First-principles data

Calculations on TaTiW₂ (space group #47) with PET-MAD-S 1.6 (machine-learned potential) yield an isotropic shear modulus μ (Hill approximation) of 56.83 GPa, a modulus of elasticity (Hill average) of 154.7 GPa, a Poisson's ratio (Voigt–Reuss–Hill average) of 0.361, a longitudinal sound velocity vl (polycrystalline) of 4.172 km s⁻¹, a shear sound speed (polycrystalline) of 1.944 km s⁻¹ and a Debye temperature from elastic constants of 256.2 K. With MACE-MPA-0+D3(BJ) (machine-learned potential), we obtain for Bi2Se2ICl (space group Pmn21) (remark: doubtful: it relaxed to a cell whose proportions differ from the given one's by over 8%) an isotropic shear modulus μ (Hill approximation) of 4.46 GPa, a modulus of elasticity (Hill average) of 12.52 GPa and a Poisson's ratio (Voigt–Reuss–Hill average) of 0.404. Calculations on zinc selenide (space group #216) (in the unit cell of ZnS) with PW91 yield an isotropic shear modulus μ (Hill approximation) of 25.40 GPa, a modulus of elasticity (Hill average) of 70.79 GPa, a stiffness matrix element C11 of 129.6 GPa, a stiffness matrix element C12 of 101.2 GPa and a stiffness matrix element C44 of 37.49 GPa. Measurements on unstrained ZnSe (F-43m) find a shear modulus of 29.1 GPa and a Young's modulus of 70.3 GPa (polycrystal, CVD). Measurements on unstrained ZnSe (cubic ZnS structure, F-43m) find a C12 of 48.8 GPa. Measurements on unstrained ZnSe (cubic, F-43m) find a C11 of 82.6 GPa and a C44 of 39.84 GPa (single crystal, 300 K, ultrasonic). With PET-MAD-S 1.6 (machine-learned potential), we obtain for Y2Sc5N7 (space group R-3m) an isotropic shear modulus μ (Hill approximation) of 147.3 GPa, a modulus of elasticity (Hill average) of 344.9 GPa, a stiffness matrix element C11 of 364.4 GPa, a stiffness matrix element C12 of 79.55 GPa, a stiffness matrix element C13 of 73.98 GPa and a stiffness matrix element C33 of 387.8 GPa. With EAM (force field), we obtain for Mo3Pt (space group Pm-3m) an isotropic shear modulus μ (Hill approximation) of 27.87 GPa, a modulus of elasticity (Hill average) of 77.29 GPa, a stiffness matrix element C11 of 130.2 GPa, a stiffness matrix element C12 of 105.7 GPa, a stiffness matrix element C44 of 47.84 GPa and a Poisson's ratio (Voigt–Reuss–Hill average) of 0.387. Calculations on rock-salt tin monosulfide with DFT-LDA yield an isotropic shear modulus μ (Hill approximation) of 36.26 GPa, a modulus of elasticity (Hill average) of 91.82 GPa, a stiffness matrix element C11 of 168.7 GPa, a stiffness matrix element C12 of 13.80 GPa, a stiffness matrix element C44 of 20.61 GPa and a Poisson's ratio (Voigt–Reuss–Hill average) of 0.266. As measured, SnS (Pnma) has a shear modulus of 23.1 GPa (at room temperature, from the speeds of sound, on a sintered polycrystal), a Young's modulus of 39.6 GPa (ultrasonic pulse echo) and a Poisson's ratio of 0.37 (ultrasonic pulse echo). With DFT (PBEsol), we obtain for BaCaHf₂O₆ (space group #123) an isotropic shear modulus μ (Hill approximation) of 95.16 GPa, a modulus of elasticity (Hill average) of 241.6 GPa, a stiffness matrix element C11 of 362.1 GPa, a stiffness matrix element C12 of 85.52 GPa and a stiffness matrix element C13 of 77.75 GPa. With PET-MAD-S 1.6 (machine-learned potential), we obtain for VTiSi₂ (space group #65) an isotropic shear modulus μ (Hill approximation) of 65.50 GPa, a modulus of elasticity (Hill average) of 171.0 GPa, a Poisson's ratio (Voigt–Reuss–Hill average) of 0.305, a longitudinal sound velocity vl (polycrystalline) of 7.022 km s⁻¹, a shear sound speed (polycrystalline) of 3.719 km s⁻¹ and a Debye temperature from elastic constants of 518.6 K. Calculations on SrAgSi₃ (space group #107) with PET-MAD-S 1.6 (machine-learned potential) yield an isotropic shear modulus μ (Hill approximation) of 31.13 GPa, a modulus of elasticity (Hill average) of 81.71 GPa, a stiffness matrix element C11 of 100.5 GPa, a stiffness matrix element C12 of 61.44 GPa, a stiffness matrix element C13 of 51.70 GPa and a stiffness matrix element C33 of 123.3 GPa. Calculations on Li₃NbS₄ (space group #215) with PET-OMat-S (machine-learned potential) yield an isotropic shear modulus μ (Hill approximation) of 6.28 GPa, a modulus of elasticity (Hill average) of 15.90 GPa, a stiffness matrix element C11 of 30.41 GPa, a stiffness matrix element C12 of 1.83 GPa, a stiffness matrix element C44 of 3.35 GPa and a Poisson's ratio (Voigt–Reuss–Hill average) of 0.267. With WC, we obtain for perovskite potassium magnesium fluoride an isotropic shear modulus μ (Hill approximation) of 46.30 GPa, a modulus of elasticity (Hill average) of 114.1 GPa, a stiffness matrix element C11 of 136.0 GPa, a stiffness matrix element C12 of 38.43 GPa and a stiffness matrix element C44 of 44.70 GPa. Measurements on KMgF3 (Pm-3m) find a shear modulus of 47 GPa (cubic perovskite), a C11 of 138.5 GPa (298 K, ultrasonic pulse superposition), a C12 of 44.1 GPa (298 K, ultrasonic pulse superposition) and a C44 of 49.83 GPa. With PET-MAD-S 1.6 (machine-learned potential), we obtain for cadmium selenide (space group #194) an isotropic shear modulus μ (Hill approximation) of 16.06 GPa, a modulus of elasticity (Hill average) of 43.72 GPa and a ΔE relative to P3221 of -4.29 meV per atom. In the lab, CdSe (P63mc) shows a shear modulus of 15 GPa (polycrystal, 298 K) and a Young's modulus of 42 GPa. Calculations on Zr₃S₂Se₄ (space group #12) with PBE+D3(BJ) yield an isotropic shear modulus μ (Hill approximation) of 26.52 GPa, a modulus of elasticity (Hill average) of 64.09 GPa and a Poisson's ratio (Voigt–Reuss–Hill average) of 0.208. Calculations on BaH2 (space group Pnma) with DFT (PBEsol) yield an isotropic shear modulus μ (Hill approximation) of 16.77 GPa, a modulus of elasticity (Hill average) of 42.82 GPa, a Poisson's ratio (Voigt–Reuss–Hill average) of 0.277, a longitudinal sound velocity vl (polycrystalline) of 3.511 km s⁻¹ and a shear sound speed (polycrystalline) of 1.950 km s⁻¹. Calculations on HfZr₅Ti₄Si₆ (space group #38) with PET-OMAD-S (machine-learned potential) yield an isotropic shear modulus μ (Hill approximation) of 72.73 GPa and a modulus of elasticity (Hill average) of 182.6 GPa. With MACE-MPA-0 (machine-learned potential), we obtain for Pd₂RuNiGe₂ (space group #187) an isotropic shear modulus μ (Hill approximation) of 22.75 GPa, a modulus of elasticity (Hill average) of 65.29 GPa, a stiffness matrix element C11 of 229.3 GPa, a stiffness matrix element C12 of 201.2 GPa, a stiffness matrix element C13 of 119.0 GPa and a stiffness matrix element C33 of 200.5 GPa. With MACE-MPA-0 (machine-learned potential), we obtain for HgZnSe₂ (space group #3) an isotropic shear modulus μ (Hill approximation) of 13.70 GPa, a modulus of elasticity (Hill average) of 37.54 GPa, a Poisson's ratio (Voigt–Reuss–Hill average) of 0.370, a longitudinal sound velocity vl (polycrystalline) of 3.027 km s⁻¹, a shear sound speed (polycrystalline) of 1.376 km s⁻¹ and a Debye temperature from elastic constants of 159.4 K. Calculations on PtNiGeSi (space group #6) with PET-OMat-S (machine-learned potential) yield an isotropic shear modulus μ (Hill approximation) of 45.53 GPa and a modulus of elasticity (Hill average) of 123.0 GPa. Calculations on Ca3CTe (space group Pm-3m) with PET-MAD-S 1.6 (machine-learned potential) yield an isotropic shear modulus μ (Hill approximation) of 41.74 GPa, a modulus of elasticity (Hill average) of 99.08 GPa, a stiffness matrix element C11 of 112.0 GPa, a stiffness matrix element C12 of 23.17 GPa, a stiffness matrix element C44 of 40.05 GPa and a Poisson's ratio (Voigt–Reuss–Hill average) of 0.187. Calculations on Na₂LiInP₂ (space group #115) with PET-OMAD-S (machine-learned potential) yield an isotropic shear modulus μ (Hill approximation) of 24.57 GPa, a modulus of elasticity (Hill average) of 60.92 GPa, a stiffness matrix element C11 of 85.98 GPa, a stiffness matrix element C12 of 11.01 GPa, a stiffness matrix element C13 of 20.25 GPa and a stiffness matrix element C33 of 75.79 GPa. Calculations on PbSi₃C₂Ge₂ (space group #35) with PET-OMAD-S (machine-learned potential) yield an isotropic shear modulus μ (Hill approximation) of 46.62 GPa, a modulus of elasticity (Hill average) of 119.3 GPa, a Poisson's ratio (Voigt–Reuss–Hill average) of 0.280, a longitudinal sound velocity vl (polycrystalline) of 5.187 km s⁻¹, a shear sound speed (polycrystalline) of 2.868 km s⁻¹ and a Debye temperature from elastic constants of 370.9 K. Calculations on Sc₃AlN₄ (space group #166) with DFT (PBEsol) yield an isotropic shear modulus μ (Hill approximation) of 157.9 GPa, a modulus of elasticity (Hill average) of 382.9 GPa, a stiffness matrix element C11 of 443.9 GPa, a stiffness matrix element C12 of 122.0 GPa, a stiffness matrix element C13 of 98.08 GPa and a stiffness matrix element C33 of 472.1 GPa. With DFT (PBE), we obtain for wurtzite cadmium oxide an isotropic shear modulus μ (Hill approximation) of 18.37 GPa, a modulus of elasticity (Hill average) of 51.55 GPa, a stiffness matrix element C11 of 120.2 GPa, a stiffness matrix element C12 of 83.62 GPa, a stiffness matrix element C13 of 73.97 GPa and a stiffness matrix element C33 of 102.8 GPa. Calculations on CdHgSe₂ (space group #115) with MACE-MPA-0 (machine-learned potential) yield an isotropic shear modulus μ (Hill approximation) of 12.86 GPa, a modulus of elasticity (Hill average) of 34.73 GPa, a stiffness matrix element C11 of 60.94 GPa, a stiffness matrix element C12 of 21.77 GPa, a stiffness matrix element C13 of 34.11 GPa and a stiffness matrix element C33 of 46.97 GPa. With PET-OMat-S (machine-learned potential), we obtain for TiGa₂AlP₄ (space group #6) an isotropic shear modulus μ (Hill approximation) of 27.86 GPa, a modulus of elasticity (Hill average) of 74.10 GPa, a Poisson's ratio (Voigt–Reuss–Hill average) of 0.330, a longitudinal sound velocity vl (polycrystalline) of 5.783 km s⁻¹, a shear sound speed (polycrystalline) of 2.913 km s⁻¹ and a Debye temperature from elastic constants of 350.4 K. Calculations on LiMg₂Hg (space group #225) with MACE-MPA-0 (machine-learned potential) yield an isotropic shear modulus μ (Hill approximation) of 18.51 GPa, a modulus of elasticity (Hill average) of 47.98 GPa, a stiffness matrix element C11 of 46.65 GPa, a stiffness matrix element C12 of 35.59 GPa, a stiffness matrix element C44 of 38.99 GPa and a Poisson's ratio (Voigt–Reuss–Hill average) of 0.296. Calculations on diamond-cubic germanium (space group #227) with GFN1-xTB (tight binding) yield an isotropic shear modulus μ (Hill approximation) of 33.93 GPa, a modulus of elasticity (Hill average) of 87.53 GPa, a stiffness matrix element C11 of 105.2 GPa, a stiffness matrix element C12 of 51.60 GPa, a stiffness matrix element C44 of 39.72 GPa and a Poisson's ratio (Voigt–Reuss–Hill average) of 0.290. In experiments on it, the shear modulus is 56.4 GPa (isotropic-solid value), the Young's modulus is 131.9 GPa (298 K), the C11 is 128.4 GPa (single crystal, 298 K, adiabatic), the C12 is 48 GPa (cubic, single crystal, 298 K), the C44 is 68 GPa (cubic) and the Poisson's ratio is 0.28. With PET-OMat-S (machine-learned potential), we obtain for HfWGe2Si2 (space group C2) an isotropic shear modulus μ (Hill approximation) of 96.74 GPa, a modulus of elasticity (Hill average) of 240.2 GPa, a Poisson's ratio (Voigt–Reuss–Hill average) of 0.241, a longitudinal sound velocity vl (polycrystalline) of 5.339 km s⁻¹, a shear sound speed (polycrystalline) of 3.117 km s⁻¹ and a Debye temperature from elastic constants of 411.3 K. With PET-OMat-S (machine-learned potential), we obtain for HfNiGe (space group #216) (in the unit cell of HfNiSn) an isotropic shear modulus μ (Hill approximation) of 61.34 GPa, a modulus of elasticity (Hill average) of 146.5 GPa, a stiffness matrix element C11 of 155.8 GPa, a stiffness matrix element C12 of 41.83 GPa, a stiffness matrix element C44 of 64.45 GPa and a Poisson's ratio (Voigt–Reuss–Hill average) of 0.194. Calculations on Cd4SSe2Te (space group P3m1) with SevenNet-0 (machine-learned potential) yield an isotropic shear modulus μ (Hill approximation) of 11.39 GPa, a modulus of elasticity (Hill average) of 31.30 GPa, a stiffness matrix element C11 of 56.43 GPa, a stiffness matrix element C12 of 35.44 GPa, a stiffness matrix element C13 of 31.64 GPa and a stiffness matrix element C33 of 65.04 GPa. Calculations on MgCdZn₂Te₄ (space group #156) with MACE-MPA-0 (machine-learned potential) yield an isotropic shear modulus μ (Hill approximation) of 15.80 GPa, a modulus of elasticity (Hill average) of 41.86 GPa, a stiffness matrix element C11 of 61.62 GPa, a stiffness matrix element C12 of 31.69 GPa, a stiffness matrix element C13 of 23.78 GPa and a stiffness matrix element C33 of 76.70 GPa. With PET-OMat-S (machine-learned potential), we obtain for zirconium silicon sulfide (space group #129) an isotropic shear modulus μ (Hill approximation) of 91.76 GPa, a modulus of elasticity (Hill average) of 222.8 GPa, a stiffness matrix element C11 of 263.9 GPa, a stiffness matrix element C12 of 77.92 GPa, a stiffness matrix element C13 of 73.23 GPa and a stiffness matrix element C33 of 201.1 GPa.